Lattice constant c: theory against experiment

SrHBr (P4/nmm)
- calculated, r2SCAN meta-GGA: 7.326 Å
- calculated, GGA-PBE: 7.442 Å
- calculated, GGA-PBEsol: 7.16 Å
- measured: 7.269 Å (powder, Guinier X-ray diffraction)
- measured: 7.29 Å (diffraction)

CaGa2 (P6/mmm)
- calculated, GGA-PBEsol: 3.966 Å
- measured: 4.323 Å (AlB2 type)

Er2CoGa8 (P4/mmm)
- calculated, GGA-PBE: 11.07 Å
- measured: 10.944 Å (tetragonal Ho2CoGa8-type, 0.3 K, neutron powder diffraction)
- measured: 10.96 Å (Ho2CoGa8 type)

Li2MnZrF8 (I-4)
- calculated, PBE+U: 10.43 Å
- measured: 10.327 Å (Li2CaUF8 type, tetragonal)